compound & symmetry & system & theory & remark & cell volume per atom [Å³ per atom] & experimental value \\
\hline
Ta$_2$WGe$_6$ & C222 & under uniaxial strain of -3% in the [100] direction & PBE & - & 15.8 & - \\
ordered W$_{0.5}$Mo$_{0.5}$S$_2$ & P-6m2 & - & GFN1-xTB (tight binding) & doubtful: it relaxed to a cell whose proportions differ from the given one's by over 8% & 17.3 & - \\
MgCd$_2$SSe$_2$ & Imm2 & biaxially strained by -2.4% in the (001) plane & LDA & - & 25.4 & - \\
WMoS2Se2 & P3m1 & - & GFN1-xTB (tight binding) & - & 18.1 & - \\
chalcopyrite-type ZnGeP$_2$ & - & biaxially strained by -3% in the (001) plane & r2SCAN & - & 19.2 & unstrained ZnGeP2 (I-42d): volume = 20.05 Å³/atom (diffraction) \\
Si3GeO8 & Cmmm & - & MACE-MPA-0 (machine-learned potential) & - & 8.5 & - \\
CPb$_3$ & Pm & under uniaxial strain of -1.2% in the [100] direction & PBEsol & - & 28.3 & - \\
gamma-TiCu & P4/nmm & - & EAM (force field) & - & 14.8 & volume = 14.22 Å³/atom (diffraction) \\
MgCd3Zn2S6 & P3m1 & +1% biaxial strain in the (0001) plane & PBE & - & 23.9 & - \\
Si3C2Sn & P3m1 & +1.2% biaxial strain in the (0001) plane & r2SCAN & - & 16.1 & - \\
MoWN2 & P-6m2 & - & PBEsol & - & 10.0 & - \\
InGaAsSb & R3m & - & PBE & - & 29.8 & - \\